First-principles data

Within PBE, Zr2Nb2CrC5 (No. 166) (remark: doubtful) is found to have a mass per unit volume of 7.027 g/cm³, an average nearest-neighbor distance of 2.229 angstrom, a unit-cell edge length a of 3.209 angstrom, a unit cell dimension c of 38.18 angstrom and a Cr-site bond length averaged over the 6 nearest neighbours of 2.135 angstrom.

Li2Cr2CS (P4mm) was studied in PW91 (remark: doubtful: it includes the strain energy of another functional's geometry), where its formation energy from the elements equals -0.28 eV per atom.

RbSnBr3 (Pm-3m) (-1% biaxial strain in the (111) plane) was studied in PET-MAD-S 1.6+D3(BJ) (machine-learned potential), where its V/N equals 38.0 Å³/atom.

SnSiO4 (No. 14) (same cell size and shape as SnGeO4) was studied in PBE, where its average nearest-neighbor distance equals 1.872 angstrom and its Si-site bond length averaged over the 6 nearest neighbours equals 1.896 angstrom.

Within PBE, Ni3Zn2Al (No. 123) (uniaxial strain ∥ [110]: -2.4%) is found to have a V/N of 12.1 Å³/atom.

LaSb5O12 (No. 166) ((0001) plane strained biaxially by +0.5%) was studied in LDA (remark: doubtful), where its hole effective mass (harmonic mean over directions) equals 1.933 mₑ.

ZrVN2 (Pmm2) was studied in PBE, where its mass per unit volume equals 6.669 g/cm³, its average nearest-neighbor distance equals 2.163 angstrom, its unit-cell edge length a equals 2.800 angstrom, its unit-cell edge length b equals 2.968 angstrom, its unit cell dimension c equals 5.099 angstrom and its Zr-site bond length averaged over the 6 nearest neighbours equals 2.259 angstrom.

PdPtSeTe (No. 25) was studied in LDA, where its frequency of the lowest Γ-point optical mode (negative values denote imaginary frequencies) equals 75.38 1/cm.

Rb2NbPAs (No. 71) was studied in SevenNet-0 (machine-learned potential), where its formation energy from the elements equals -0.22 eV per atom.

CdI2-type NiTe2 ((10-10) plane strained biaxially by +1.5%) was studied in LDA, where its frequency of the lowest Γ-point optical mode (negative values denote imaginary frequencies) equals 83.05 1/cm.

Within PBEsol, PbCdSe2 (No. 123) (external pressure of 1.5 GPa) is found to have a V/N of 25.7 Å³/atom.

GeBrI (No. 156) was studied in optB88-vdW, where its bulk modulus K equals 19 GPa.

Experiment gives MgO (periclase, Fm-3m) a bulk modulus of 163 GPa (adiabatic). MgO (No. 136) was studied in SevenNet-0 (machine-learned potential), where its bulk modulus K equals 102 GPa.

As measured, AgGaS2 (I-42d) at ambient pressure has a volume of 21.15 Å³/atom (diffraction). chalcopyrite AgGaS2 (external pressure of 1 GPa) was studied in BLYP, where its V/N equals 23.1 Å³/atom.

Within r²SCAN+D3(BJ), Al4Se3S (P3m1) is found to have a single-crystal elastic constant C13 of 8.88 GPa, a single-crystal elastic constant C33 of 33.97 GPa and a single-crystal elastic constant C44 of 8.05 GPa.

NbSi4C3Ge2 (No. 156) was studied in PBE, where its DOS near E_F (about ±0.2 eV) equals 0.382 states/eV per atom.